Simulation summary

With GGA-PBEsol, we obtain for Si3CGe2 (Imm2) (+4.5% biaxial strain in the (001) plane) a mean atomic volume of 17.8 Å3/atom.
Calculations on nevskite (BiSe) (P-3m1) (-2.4% biaxial strain in the (0001) plane) with PBE+D3(BJ) yield a mean atomic volume of 28.5 Å3/atom. In experiments on unstrained BiSe (Fm-3m), the volume is 26.87 Å³/atom (diffraction).
Calculations on cubic CsCdCl3 (Pm-3m) (+2% biaxial strain in the (001) plane) with PET-OMAD-S+D3(BJ) (machine-learned potential) yield a mean atomic volume of 28.1 Å3/atom. Measurements on unstrained CsCdCl3 (Pm-3m) find a volume of 28.12 Å³/atom (diffraction).
With r²SCAN, we obtain for 3C-SiC (F4̄3m) (pressure: 6 GPa) a mean atomic volume of 10.1 Å3/atom. When SiC (F-43m) at ambient pressure is measured, the volume is 10.35 Å³/atom (diffraction).
With SevenNet-l3i5 (machine-learned potential), we obtain for Sc₂O₃ (P3̄m1) a mean atomic volume of 11.3 Å3/atom. In experiments on Sc2O3 (Ia-3), the volume is 11.89 Å³/atom (296 K, diffraction).
With MACE-MPA-0 (machine-learned potential), we obtain for RhAl₅ (Amm2) (+3% strain applied along the [010] axis) a mean atomic volume of 15.2 Å3/atom.
Calculations on Hf₄ZnSn (C2/m) ((001) in-plane biaxial strain of +1.5%) with PET-OMat-S (machine-learned potential) yield a mean atomic volume of 21.3 Å3/atom.
With r²SCAN, we obtain for Ga₃AsP₂O₁₂ (C2) ((001) in-plane biaxial strain of -0.8%) a mean atomic volume of 13.0 Å3/atom.
Calculations on WCr₂B₃ (Amm2) with GGA-PBEsol yield a mean atomic volume of 8.9 Å3/atom.
With PET-OMat-S (machine-learned potential), we obtain for orthorhombic NiGe a mean atomic volume of 13.6 Å3/atom. Experimentally, NiGe (Pnma) has a volume of 13.40 Å³/atom (diffraction).
With PET-OMAD-S (machine-learned potential), we obtain for SnGeTe2 (Cm) (-0.5% biaxial strain in the (100) plane) a mean atomic volume of 28.3 Å3/atom.
With MACE-MPA-0 (machine-learned potential), we obtain for GaAlBAs₃ (C222₁) a mean atomic volume of 20.1 Å3/atom.
With GGA-PBE, we obtain for ordered RuGe₀.₂₅Si₀.₇₅ (R3) ((112̄0) in-plane biaxial strain of +3%) a mean atomic volume of 14.2 Å3/atom.
With GGA-PBEsol, we obtain for Mn3TeO6 (R-3) (-0.75% biaxial strain in the (11-20) plane) (remark: not the ground state) a mean atomic volume of 11.9 Å3/atom. Measurements on unstrained Mn3TeO6 (R-3) find a volume of 12.11 Å³/atom (293 K, diffraction).
With PBE+D3(BJ), we obtain for Al₂B₄N₃P₃ (Cm) ((001) in-plane biaxial strain of -2%) a mean atomic volume of 12.3 Å3/atom.
Calculations on MnZrO₃ (R3c) with PBE+U yield a mean atomic volume of 12.5 Å3/atom.
With PBE+D3(BJ), we obtain for VPtTe4 (P2/m) (-2% biaxial strain in the (001) plane) a mean atomic volume of 24.1 Å3/atom.
Calculations on MgMnSiO4 (Pnma) with PBE+U yield a mean atomic volume of 11.4 Å3/atom.
With MACE-MPA-0+D3(BJ) (machine-learned potential), we obtain for MgAl2S2Se2 (R-3m) (-2.4% biaxial strain in the (0001) plane) a mean atomic volume of 21.4 Å3/atom.
With rigid-ion Morse (force field), we obtain for CrAl₃O₆ (R3) a mean atomic volume of 8.7 Å3/atom.
Calculations on BaSrRu₂O₆ (Amm2) with MACE-MPA-0 (machine-learned potential) yield a mean atomic volume of 13.2 Å3/atom.
Calculations on MgZr₂O₅ (Cmcm) with GGA-PBE yield a mean atomic volume of 13.7 Å3/atom.
Calculations on Hf₂ZrTiN₄ (Cm) ((010) in-plane biaxial strain of -1.5%) with GGA-PBE yield a mean atomic volume of 11.0 Å3/atom.
Calculations on AuAlCl4 (R-3m) with PBE+D3(BJ) yield a mean atomic volume of 21.3 Å3/atom.
With GGA-PBEsol, we obtain for ordered In₀.₇₅Al₀.₂₅P (R3m) a mean atomic volume of 24.1 Å3/atom.
Calculations on BiAlS₃ (R3c) with PET-OMat-S (machine-learned potential) yield a mean atomic volume of 21.8 Å3/atom.
Calculations on ordered NiGe₀.₂₅Si₀.₇₅ (P2₁) (pressure: 2 GPa) with MACE-MPA-0 (machine-learned potential) yield a mean atomic volume of 12.3 Å3/atom.
Calculations on NbAs (I41md) with LDA yield a mean atomic volume of 16.9 Å3/atom. In the lab, it shows a volume of 17.39 Å³/atom (diffraction).
With GGA-PBE, we obtain for VO (R-3m) (-1% uniaxial strain along [0001]) a mean atomic volume of 9.6 Å3/atom. In the lab, unstrained VO (Fm-3m) shows a volume of 8.74 Å³/atom (diffraction).
Calculations on MgSr₂TeO₆ (P4/mmm) (P4/mmm ordering, 67% unlike pairs) with PET-OMAD-S (machine-learned potential) yield a mean atomic volume of 13.0 Å3/atom.
With EAM (force field), we obtain for CoNi₃ (R3̄m) a mean atomic volume of 11.1 Å3/atom.
With AM05, we obtain for CuInGeSe₄ (I4̄) a mean atomic volume of 25.5 Å3/atom.